Computed values

[vdW-DF3-opt2] lutetium oxybromide [P4/nmm]: mean atomic volume = 19.5 Å^3/atom; vs experiment: volume = 19.73 Å³/atom (293 K, diffraction)
[r²SCAN+rVV10] BeBiO2Cl [C2221]: mean atomic volume = 13.9 Å^3/atom
[r²SCAN+rVV10] FeAgCl5 [P21/m]: theoretical density = 2.94 g/cm³, signed distance to the hull of all other phases (positive above) = 47 meV atom⁻¹, cohesive energy (E_coh) = 2.95 eV atom⁻¹
[r²SCAN with independent particles and HSE06's gap, where absorption reaches 1 per μm] barium pyrosulfate [P-1], gap: HSE06, wavelength: 589, thickness: 500 (remark: by direct transitions alone, 0.92 eV above the indirect gap): absorption onset (α = 1 μm⁻¹) = 8.32 eV
[r²SCAN] BaZr(BO3)2 [P-31c]: theoretical density = 4.35 g/cm³, signed distance to the hull of all other phases (positive above) = -26 meV atom⁻¹, cohesive energy (E_coh) = 6.89 eV atom⁻¹
[r²SCAN] NbIn9 [P4/nmm]: formation enthalpy = 0.04 eV atom⁻¹
[r²SCAN] Ga5Mn2 [P4/mbm]: mean atomic volume = 14.8 Å^3/atom; vs experiment: volume = 15.19 Å³/atom (293 K, diffraction)
[GGA-PBEsol] PdScY [Pnma]: net magnetization = 0.00 μB per atom
[r²SCAN] VNpB4 [Cmmm], no spin: mean atomic volume = 9.7 Å^3/atom
[r²SCAN+rVV10] BeHF [Cmce]: net magnetization = 0.00 μB per atom
[r²SCAN] AuLuSi [P63mc], no spin: theoretical density = 11.55 g/cm³, cohesive energy (E_coh) = 4.96 eV atom⁻¹, density of states at the Fermi level = 0.17 per eV per atom
[r²SCAN+U] VFe3O6 [R32]: theoretical density = 5.13 g/cm³
[r²SCAN+rVV10] Rb4I3Br [Pm-3m]: mean atomic volume = 46.8 Å^3/atom
[r²SCAN] Eu3Pd2 [R-3]: site magnetic moment (max.) = 6.86 μ_B, μ_0M = 1.83 T, magnitude of the spin polarization at the Fermi level = 36 %, energy gain of the FM state over the most stable alternative spin configuration = 9 meV per magnetic atom
[r²SCAN] InFe5O9 [P321]: mean atomic volume = 10.5 Å^3/atom
[r²SCAN+rVV10] NaCaBiCl6 [Imm2]: formation enthalpy = -1.91 eV atom⁻¹